[GGA-PBEsol] Cu2AlBSe4 (I-4): enthalpy of formation = -0.4 eV per atom
[r2SCAN meta-GGA] cubic perovskite BaNbO3 (Pm-3m): V/N = 14 Å^3/atom [lab value: volume = 13.18 Å³/atom (diffraction)]
[HSE06 hybrid DFT] InSnSb2 (R-3m): V/N = 28 Å^3/atom
[PBEsol+D3] hexagonal zinc telluride (P6_3mc), +1.12% [0001]/[1-100] shear strain: calculated direct gap E_g,dir = 1.662 eV [lab value: ZnTe (P63mc): band gap = 2.3 eV (nanostructure, micro-photoluminescence of single nanowires at room temperature)]